DFT results

Compound, Symmetry, System, Functional, Remark, Result, measured
(010)-oriented TiMoAl₂ surface, "Imm2, #44", t_film = 10.5 Å, mBEEF, doubtful: it includes the strain energy of another functional's geometry, surface formation energy 1.92 J m-2, -
RaFAt, P4/nmm, -, DFT (PBEsol), without LO-TO splitting, highest Γ-point phonon frequency 224 1/cm, -
Mg₃BeGe₄P₈, "C2, #5", -, MACE-MPA-0 (machine-learned potential), -, excess enthalpy over a mechanical mixture of I4̄2d MgGeP₂ and I4̄2d BeGeP₂ 36.34 meV atom⁻¹, -
(010)-oriented TaRuSi surface, "Pnma, #62", t_film = 5.8 Å, BEEF-vdW, -, calculated band gap 0.00 eV, "bulk TaRuSi (Ima2): band gap 0 eV (a metal, no gap)"
(010)-oriented Co₂Pt₂NiAl surface, "C2/m, #12", t_film = 5.5 Å, DFT (PBEsol), -, magnetic moment 0.71 μB/atom, -
Ca₃MoO₆, "R3̄, #148", -, HSE06+BSE, -, lowest direct exciton binding energy 1.419 eV; optical gap (lowest bright exciton) 3.264 eV; refractive index at λ = 589 nm from the Bethe–Salpeter equation 2.170, -
Zr₂Se₃Te, "Cm, #8", "freestanding sheet, layer count 1", HSE06+D3, -, calculated E_g^dir 0.641 eV, -
In₅P₃S₃, "Pm, #6", "antimony-on-phosphorus substitution (Sb(P)) (site 2 of 2), 1 out of 9", HSE06 hybrid DFT, -, calculated largest energy gap near the Fermi level 1.488 eV; calculated occupied-unoccupied gap 1.488 eV, -
Sc₃PdO, -, "(100) slab, ~9 Å thick, indexed on the ordered crystal's axes, outermost Sc replaced by In", HSE06 hybrid DFT, -, calculated band gap 0.00 eV, -
Pt₂AgTe₃, "P3̄m1, #164", -, DFT (PBEsol), -, K_0 64 GPa, -
Y3NiIn5, P-62m, -, PET-OMat-S (machine-learned potential), -, elastic constant C44 53.03 GPa; Poisson's ratio (Voigt–Reuss–Hill average) 0.260; aggregate compressional wave velocity V_P 4.020 km s⁻¹; polycrystalline shear wave velocity 2.290 km s⁻¹; Debye temperature from elastic constants 263.2 K, -
Pd₂Ni, -, "(001) slab, ~12 Å thick ({110} of the parent cubic lattice)", mBEEF, -, N(E) within ~0.2 eV of E_F 0.765 states/eV per atom; spin polarization near the Fermi level -54.72 %; maximum atom-resolved spin moment 1.248 Bohr magnetons, -
MnGaGe, P4/nmm, "In substituting for Ga, 1 in 8", HSE06 hybrid DFT, -, N(E) within ~0.4 eV of E_F 0.268 states/eV per atom; spin polarization near the Fermi level 0.31 %; net spin magnetization integrated over the cell 30.36 Bohr magnetons; maximum atom-resolved spin moment 4.039 Bohr magnetons, -
Ti3AuH3, Pm-3n, "Sb substituting for Au, 1 in 4", r2SCAN+SOC, -, ΔE_sub 0.24 eV, -
silicon carbide, "R3m, #160", -, HSE06 hybrid DFT, -, calculated band gap 2.26 eV, "SiC (α (mainly 6H), P63mc): band gap 2.86 eV (298 K)"
Mg3Ga2SnO8, Cm, "neutral Sn interstitial, 28-atom cell, from the pure elements", mBEEF, doubtful: it includes the strain energy of another functional's geometry, formation enthalpy 7.80 eV, -
Tl₂Hg₃Se₄, "C2/c, #15", "magnesium-on-thallium substitution (Mg(Tl)), 1 out of 8", DFT-LDA, -, calculated largest energy gap near the Fermi level 0.705 eV; calculated occupied-unoccupied gap 0.000 eV, undoped Tl2Hg3Se4 (C2/c): optical gap 1.57 eV (at an unstated temperature)
FePt₃Ni₂, "Cmmm, #65", "neutral nickel-on-iron antisite defect (Ni(Fe)), 36-site supercell", DFT (PBEsol), -, N(E) within ~0.4 eV of E_F 1.227 states/eV per atom; spin polarization near the Fermi level -30.57 %; net spin magnetization integrated over the cell 30.31 Bohr magnetons; maximum atom-resolved spin moment 3.065 Bohr magnetons, -
HfCo₂B₂, "I4/mmm, #139", "rhodium-on-cobalt substitution (Rh(Co)), 25% Rh doping", r2SCAN+SOC, -, N(E) within ~0.4 eV of E_F 0.377 states/eV per atom, -
TlCu₃Se₂, -, "(100) slab, approx. thickness 14 Å, Te instead of the outermost Se", r2SCAN meta-GGA, -, N(E) within ~0.2 eV of E_F 0.189 states/eV per atom, -
AgCuF6, R-3, -, r2SCAN meta-GGA, -, formation energy -1.41 eV atom⁻¹, -
Ca₂Pd₃Au, "R3̄m, #166", -, LDA (VWN), -, N(E) within ~0.4 eV of E_F 0.458 states/eV per atom, -
Hf₃ZrIn₃, "P6₃/m, #176", -, r2SCAN meta-GGA, -, N(E) within ~0.4 eV of E_F 0.641 states/eV per atom, -
CaB2C2, I4/mcm, "(100) surface, 8.0 Å film", DFT (PBEsol), -, electron affinity 3.66 eV, -
Pd₂Cu₇Al₂Sn, "Imm2, #44", -, DFT (PBEsol), -, calculated band gap 0.00 eV, -
WMn₂Si, "P4/mmm, #123", "arsenic-on-silicon substitution (As(Si)), 1 out of 8", DFT (PBEsol), doubtful, ΔE_sub 1.45 eV, -
Bi₃Se₃O, "P6₃/m, #176", -, HSE06 hybrid DFT, doubtful: it includes the strain energy of another functional's geometry, formation energy -0.45 eV atom⁻¹, -
Cs₃RbCd₂Pb₂, "Pm, #6", "antimony-on-lead substitution (Sb(Pb)) (8-fold site), 1 out of 8", r2SCAN meta-GGA, -, calculated largest energy gap near the Fermi level 0.334 eV; calculated occupied-unoccupied gap 0.000 eV, -
Sc2Zr2Ag, I4/mmm, "neutral Ag vacancy, 25-atom cell, from the pure elements", HSE06 hybrid DFT, doubtful: it includes the strain energy of another functional's geometry, formation enthalpy 1.27 eV, -
ZrTiO4, -, "(110) film, about 7 Å thick ({100} on the underlying tetragonal axes), with S for the outermost O", r2SCAN meta-GGA, -, electron affinity 5.89 eV, -
IrPt, P4/nmm, "neutral Ir vacancy, 32-atom cell", r2SCAN+D3(BJ)-ATM+SOC, -, N(E) within ~0.4 eV of E_F 1.029 states/eV per atom, -
GdPtSi, -, "(110) slab, film thickness ~7 Å", HSEsol, -, workfunction 3.90 eV, -